First-principles data

GGA-PBE predicts that CsHg5Cl11 [C2/m] has a volume of 34.9 Å³ per atom.

r²SCAN predicts that PdCuSn [Pnma, No. 62] has a volume of 16.1 Å³ per atom.

r²SCAN gives Cu4MnSe4 [P-43m, No. 215] a formation energy of -0.34 eV per atom.

r²SCAN predicts that RbKO [R-3m, No. 166] has a volume of 23.6 Å³ per atom.

r²SCAN predicts that CsRhF7 [C2/m, No. 12] has a magnetic moment of 0.33 μB per atom.

r²SCAN gives CaFe2Se4 [C2/c, No. 15] a density of 4.17 g/cm³ and a cohesive energy of 3.92 eV/atom.

r²SCAN gives KAgO2 [C2/m, No. 12] a bulk modulus of 50 GPa.

r2SCAN+rVV10 gives CsCl [P-6m2, No. 187] a volume of 41.4 Å³ per atom. When CsCl (Pm-3m) is measured, the volume is 34.84 Å³/atom (diffraction).

r²SCAN gives Sr3Cr2Re2O12 [P-4m2] a largest atomic moment of 2.14 μB, a magnetisation of 0.20 T, a size of the spin polarisation at Fermi level of 100 % and a lead of parallel spins over the best other order of 32 meV per magnetic atom.

r²SCAN predicts that chalcostibite CuSbS2 [Pnma] has a density of 4.93 g/cm³ and a cohesive energy of 3.41 eV/atom. In the lab, it shows a density of 4.98 g/cm³ (orthorhombic).

GGA-PBE gives Hf2TiO6 [P21/c, No. 14] a volume of 11.9 Å³ per atom.

r2SCAN+rVV10 gives Cs2AuVS4 [Fddd, No. 70] a formation energy of -1.12 eV per atom.

r²SCAN predicts that MgRu4Sn3 [Im-3m, No. 229] has a magnetic moment of 0.00 μB per atom.

r2SCAN+rVV10 predicts that Ba2CuO2Br2 [P21/m, No. 11] has a magnetic moment of 0.00 μB per atom.

r²SCAN gives Y3MnNi8 [R-3m, No. 166] a density of 7.53 g/cm³, a cohesive energy of 4.71 eV/atom and a states at Fermi level of 0.841 per eV per atom.

r²SCAN predicts that LiNdMnGe2 [I-4m2] has a formation energy of -0.64 eV per atom.

r²SCAN predicts that Na10Hg2S7 [C2] has a formation energy of -1.05 eV per atom.

GGA-PBE gives Rh3Sn [Pmmn, No. 59] a volume of 15.5 Å³ per atom.

r²SCAN gives Ba2LaCu3O6 [P4/mmm] a magnetic moment of 0.00 μB per atom.

PBEsol+U+V gives α-FeSO4 a d share of the valence-band top by PBEsol+U+V of 5 %, a mean U by linear response of 7.83 eV and a mean V to the ligands by linear response of 1.14 eV.

r2SCAN+rVV10 gives BiMnSe2Br [Pnma, No. 62] a largest atomic moment of 4.38 μB, a magnetisation of 0.00 T and a lead of parallel spins over the best other order of -26 meV per magnetic atom.

HSE predicts that tetragonal TlS [I4/mcm, No. 140] has a calculated least direct gap of 1.50 eV. As measured, TlS (α-NaFeO2 type, R-3m) has an optical gap of 1.0 eV (normal conditions, approximate, optical absorption).

r²SCAN gives CsBeAlP2 [I-4m2, No. 119] a calculated band gap of 1.54 eV.

r2SCAN+rVV10 gives Rb2Ti2O5 [C2/m, No. 12] a density of 3.92 g/cm³ and a cohesive energy of 5.81 eV/atom.